crystal & space group & case & theory & calculated minimum vertical band gap [eV] & lab value \\
\hline
Nb$_{2}$MgO$_{6}$ & Pbcn, no. 60 & - & HSE06@PBE & 5.642 & optical gap = 4.2 eV (single crystal, 15 K, optical absorption edge) \\
Ti$_{4}$LaCa$_{2}$LiO$_{12}$ & I4/mmm, no. 139 & - & r2SCAN0 & 4.627 & - \\
NbTaO$_{5}$ & Pmn2$_{1}$, no. 31 & - & DFT-PBEsol & 2.890 & - \\
Sc$_{2}$BiLaO$_{6}$ & P4/mmm, no. 123 & - & LAK & 2.363 & - \\
wurtzite GaAs & - & ε$_{biax}$ = -1% in the (10$\bar{1}$0) plane & GW (G0W0 from PBE) & 1.202 & unstrained GaAs (sphalerite, F-43m): band gap = 1.43 eV (at Γ) \\
SnSi$_{5}$C$_{6}$ & Pm, no. 6 & - & hybrid DFT (HSE06) & 1.980 & - \\
double perovskite Cs2AgInBr6 & Fm-3m & - & RPBE & 0.158 & optical gap = 2.36 eV (powder, diffuse reflectance) \\
GeSi2 & P-3m1 & - & DFT (r2SCAN) & 1.508 & - \\
Sb$_{2}$SeTe$_{2}$ & - & 2D sheet, +2.4% in-plane biaxial strain & DFT (LDA) & 0.810 & - \\
4H-SnS2 & P63mc & +1.6% biaxial strain in the (0001) plane & PBE+D3 & 0.942 & unstrained SnS2 (P-3m1): smallest direct gap = 2.88 eV (optical measurement) \\
Al$_{3}$GaN$_{4}$ & Pm, no. 6 & uniaxial strain ε = -3% along [100] & GW (G0W0 from PBE) & 4.962 & Al3GaN4 (alloy, P63mc): band gap = 5.2 eV (film, doped, 295 K, photoluminescence) \\
cubic perovskite CsHgF3 & Pm-3m & +2% biaxial strain in the (001) plane, other dimensions held & HSE06+D3(BJ) & 4.228 & - \\
Cd$_{3}$ZnSe$_{4}$ & I$\bar{4}$2m, no. 121 & under uniaxial strain of -2.4% in the [110] direction, other dimensions fixed & PBE+D2 & 0.623 & - \\
Hf$_{2}$BiKO$_{6}$ & Fm$\bar{3}$m, no. 225 & - & HSE06@PBE & 2.425 & - \\
tetragonal TiPbO$_{3}$ & P4mm, no. 99 & under uniaxial strain of +3.6% in the [001] direction, other dimensions fixed & GW (G0W0 from PBE) & 4.469 & - \\
Ga$_{3}$In$_{2}$ScN$_{6}$ & P31m, no. 157 & constrained to the ScIn$_{2}$Al$_{3}$N$_{6}$ lattice & DFT-PBE & 1.711 & - \\